Computed values

scheelite SrWO4 in I41/a, at 10 GPa | rev-vdW-DF2 | cell volume per atom: 13.3 A^3/atom
Co1 Ni2 Pt1 in R3m | PET-OMat-S (machine-learned potential) | cell volume per atom: 12.3 A^3/atom
Se2 Zr1 in P42/nmc | PBE+D3(BJ) | cell volume per atom: 23.4 A^3/atom
Re2 Zn1 in I4/mmm | PBEsol | cell volume per atom: 14.1 A^3/atom
Os2 Sc1 in P63/mmc, uniaxially strained by +1% along [1-100] | r2SCAN | cell volume per atom: 16.6 A^3/atom
SnO in Pmn21 | PBE+D3 (remark: doubtful: it relaxed to a cell whose proportions differ from the given one's by over 8%) | cell volume per atom: 20.0 A^3/atom; vs lab value: SnO (P4/nmm): volume 17.48 Å³/atom (diffraction)
Al2 Cu1 Ni2 in P3m1 | PBEsol | cell volume per atom: 13.0 A^3/atom
Hg1 Pb1 S1 Se1 in Pmm2 | PBEsol | cell volume per atom: 31.6 A^3/atom
O3 Se3 W2 in Cmm2, at p = 2 GPa | PET-OMat-S+D3(BJ) (machine-learned potential) | cell volume per atom: 22.7 A^3/atom
SnSi6C7 in R3m, +2% biaxial strain in the (11-20) plane | PBE | cell volume per atom: 11.7 A^3/atom
Ge3 Sn1 in P3m1 | PBEsol | cell volume per atom: 25.7 A^3/atom
Hf1 O4 Si1 in R-3m | LAK | cell volume per atom: 9.4 A^3/atom; vs lab value: Hf1 O4 Si1 (I41/amd): volume 10.73 Å³/atom (diffraction)
Si4 Ti3 Zr1 in Pm, uniaxially strained by -3.6% along [100] | PBEsol | cell volume per atom: 15.0 A^3/atom
W4MoC5 in Cm, -1% uniaxial strain along [010] | r2SCAN | cell volume per atom: 10.4 A^3/atom
B1 Ga1 P2 in R3m, uniaxially strained by +0.5% along [0001] | MACE-MPA-0 (machine-learned potential) | cell volume per atom: 15.9 A^3/atom
Hf1 S8 Zr3 in P4/mmm, at p = 5 GPa | PET-OMAD-S (machine-learned potential) | cell volume per atom: 18.7 A^3/atom
As2 Ir1 Mg1 in R3m | PBE | cell volume per atom: 24.0 A^3/atom
Hf1 O6 Pb2 Zr1 in P4/mmm | SevenNet-0 (machine-learned potential) | cell volume per atom: 14.6 A^3/atom
wurtzite MgTe, at p = 1 GPa | MACE-MPA-0 (machine-learned potential) | cell volume per atom: 33.6 A^3/atom; vs lab value: MgTe (P63mc) at ambient pressure: volume 33.00 Å³/atom (diffraction)
Sn1 Ta3 in Pm-3n | r2SCAN | cell volume per atom: 18.5 A^3/atom; vs lab value: volume 18.36 Å³/atom (diffraction)
Cs2RbBiF6 in Fm-3m, +0.8% biaxial strain in the (001) plane | r2SCAN | cell volume per atom: 23.9 A^3/atom; vs lab value: unstrained Cs2RbBiF6 (Fm-3m): volume 22.96 Å³/atom (diffraction)
Fe2 Mn1 Ni3 in P2/m, ε_biax = +1% in the (001) plane | MEAM (force field) | cell volume per atom: 11.7 A^3/atom
C2 Hf1 Si1 in P63mc, uniaxially strained by -3% along [11-20] | PBEsol | cell volume per atom: 12.8 A^3/atom
Al2 Cd1 Hg1 In2 O8 in Pm | PBE | cell volume per atom: 12.8 A^3/atom
In4P3Sb in Cm | PBE | cell volume per atom: 29.1 A^3/atom
Si5 Sn3 in Cm, uniaxially strained by -2.4% along [100] | PET-OMat-S (machine-learned potential) | cell volume per atom: 25.2 A^3/atom
Bi3 Sb2 Te5 in R-3m, uniaxially strained by +2% along [0001] | PET-OMAD-S (machine-learned potential) | cell volume per atom: 31.2 A^3/atom
monoclinic Ga2O3, uniaxially strained by +3% along [100] | PET-OMat-S (machine-learned potential) | cell volume per atom: 11.1 A^3/atom; vs lab value: unstrained Ga2O3 (C2/m): volume 10.44 Å³/atom (273 K, diffraction)
Al3 C5 Hf3 in P63/mmc, ε_biax = +0.5% in the (0001) plane | PBEsol | cell volume per atom: 11.8 A^3/atom
Ga1 Mn1 Ni2 in Fm-3m, uniaxially strained by +1.5% along [111] | SevenNet-0 (machine-learned potential) | cell volume per atom: 12.2 A^3/atom
Cd4 Mn1 S5 in R3m, ε_biax = -1% in the (0001) plane | LDA | cell volume per atom: 22.9 A^3/atom
O2 Sn1 Zn1 in P4mm | rVV10 | cell volume per atom: 17.4 A^3/atom